Ba₃Dy₂P₄S₁₆ (#60), r2SCAN-optimized structure by an optimally tuned hybrid (remark: 4f levels left out) => calculated least direct gap 4.26 eV
Ba₂GaSe₄ (#14) by vdW-DF2 => calculated least direct gap 0.86 eV [experiment: band gap 1.63 eV (UV/vis/NIR diffuse reflectance)]
β-lead dioxide by HSE06 => calculated least direct gap 0.40 eV
CsH2PO4 (P21/m) by rev-vdW-DF2 => calculated least direct gap 5.32 eV
GdFeO3 (Pnma) by r²SCAN0 => calculated least direct gap 5.13 eV [experiment: band gap 2.18 eV (powder, UV-vis diffuse reflectance)]
wurtzite-stannite Cu2CdGeS4 (Pmn21), on the r2SCAN structure by B3LYP => calculated least direct gap 1.93 eV [experiment: band gap 2.05 eV (orthorhombic)]
omeiite (OsAs₂), r2SCAN-optimized structure by TASK => calculated least direct gap 1.20 eV
Y₃Fe₅O₁₂ (YIG) (#230) by r²SCANh => calculated least direct gap 2.88 eV [experiment: band gap 3.0 eV]
Cs₂ZnGe₃Te₈ (#19), at the r2SCAN+rVV10 geometry by HSE06 with spin-orbit coupling => calculated least direct gap 1.04 eV [experiment: band gap 1.07 eV (orthorhombic)]
NaYbS2 (R-3m), on the r2SCAN structure by HISS => calculated least direct gap 2.93 eV
TlPbI₃ (thallium lead iodide) (#63) by r²SCAN+rVV10, corrected for spin-orbit coupling => calculated least direct gap 1.65 eV [experiment: band gap 2.25 eV (single crystal)]
alpha-lithium zinc phosphate by r²SCAN0 => calculated least direct gap 7.52 eV
Zn₂MoO₄(TeO₃) (#4) by B3LYP => calculated least direct gap 5.17 eV
paraelectric antimony sulfoiodide, at the r2SCAN+rVV10 geometry by PBE0 => calculated least direct gap 3.02 eV [experiment: smallest direct gap 1.88 eV (paraelectric, along c, 298 K, E parallel to c, absorption edge)]
ottemannite tin sesquisulfide (#62) by PBE => calculated least direct gap 0.90 eV
cubic lutetium oxide by r²SCAN+rVV10 => calculated least direct gap 4.03 eV [experiment: band gap 5.5 eV (optical edge)]
zinc-blende GaSb (F-43m), on the r2SCAN+rVV10 structure by HSE06 with spin-orbit coupling => calculated least direct gap 0.63 eV [experiment: band gap 0.81 eV (zinc blende, 0 K, temperature-dependent photoluminescence)]
α-potassium bifluoride (#140) by PBE0 => calculated least direct gap 9.97 eV
Cs₃Bi₂I₆Cl₃ (#164), at the r2SCAN+rVV10 geometry by G0W0@HSE06 => calculated least direct gap 3.63 eV [experiment: optical gap 2.07 eV]
MnWO4 (P2/c) by vdW-DF2 => calculated least direct gap 1.43 eV
YMnO₃ (yttrium manganite) (#185) by PBE0 => calculated least direct gap 3.40 eV [experiment: optical gap 1.28 eV (hexagonal, single crystal, 298 K, absorption edge)]
Na2ZnGe2S6 (Cc), on the r2SCAN structure by G0W0@r²SCAN => calculated least direct gap 4.18 eV [experiment: band gap 3.25 eV]
KH₃Se₂O₆ (potassium trihydrogen selenite) (#60), at the r2SCAN+rVV10 geometry by PBE0 => calculated least direct gap 6.84 eV [experiment: optical gap 4.88 eV (single crystal, 293 K, optical absorption edge)]
RbClO₃ (rubidium chlorate) (#160) by B3LYP => calculated least direct gap 7.45 eV
BaCuTeF (#129), r2SCAN-optimized structure by TASK => calculated least direct gap 1.71 eV [experiment: band gap 2.3 eV (298 K, bulk sample)]
LiBO₂ (lithium metaborate) (#14) by r²SCAN+D4 => calculated least direct gap 6.43 eV [experiment: optical gap 7.56 eV (vacuum-UV transmission cutoff)]
Ba₃Sr₂Ti₅O₁₅ (#12), r2SCAN-optimized structure by HLE17 => calculated least direct gap 2.07 eV [experiment: Ba0.6Sr0.4TiO3 (alloy, Pm-3m): smallest direct gap 3.55 eV (film, optical transmission)]
orthorhombic silicon diselenide (#72), at the r2SCAN+rVV10 geometry by QSGW with the vertex => calculated least direct gap 3.84 eV
cubic perovskite lithium barium fluoride by r²SCAN+D3 => calculated least direct gap 7.42 eV [experiment: optical gap 10.08 eV (single crystal, VUV absorption edge)]
rock-salt neodymium nitride, r2SCAN-optimized structure by mBJ (remark: 4f levels left out) => calculated least direct gap 0.76 eV
pyrochlore neodymium zirconate by HSE06 (remark: 4f levels left out) => calculated least direct gap 5.24 eV
brownmillerite dicalcium ferrite by PBE+U => calculated least direct gap 1.81 eV